crystal	symmetry	system	functional	theoretical lowest direct bandgap [eV]	expt.
hexagonal ordered Si0.5Ge0.5	P-6m2, #187	-	hybrid DFT (HSE06)	1.143	-
In6P5As	Cm	-1% uniaxial strain along [001]	HSE06@PBE	1.175	-
rhombohedral BiIn3O6	R3, #146	-	DFT (PBE)	2.318	-
cubic SnS2	Fd-3m, #227	-	hybrid DFT (HSE06)	2.137	SnS2 (CdI2 type, P-3m1): smallest direct gap = 2.88 eV (single crystal, forbidden direct transitions, optical absorption)
hexagonal PbMgSSe	P63mc, #186	-	rev-vdW-DF2	1.905	-
monoclinic TaPO5	C2/c, #15	-	hybrid DFT (HSE06)	5.195	-
hexagonal WSeTe	P-6m2, #187	-	HSE06@PBE	1.219	-
cubic K2PtBr6	-	+2.4% shear deformation between [110] and [001]	PBE0@PBE	2.806	-
monoclinic LuScSi2O7	C2, #5	-1.6% isotropic strain within the (010) plane	B3LYP	7.050	-
trigonal W2Mo2Se7Te	P3m1, #156	-	r2SCAN+rVV10	0.907	-
CdPb5O6	-	sheet, +0.5% uniaxial strain in its plane, at right angles to a shortest lattice vector	revPBE	2.395	-
orthorhombic HfZr2TiO8	Cmmm, #65	-3% isotropic strain within the (001) plane	DFT (PBEsol)	2.551	-
1T-HfSe2	P-3m1	at 2 GPa	B3LYP	2.558	HfSe2 (1T, P-3m1) at ambient pressure: smallest direct gap = 2.02 eV (reflectivity)
Sc2TaVO8	I-4	-3% biaxial strain in the (001) plane, other dimensions held	DFT (r2SCAN)	2.920	-
Ge2COS	Cc	+0.75% biaxial strain in the (001) plane	DFT (PBEsol)	1.581	-
tetragonal CsNaPb2Br6	P4/mmm, #123	1 GPa	HSEsol	2.018	-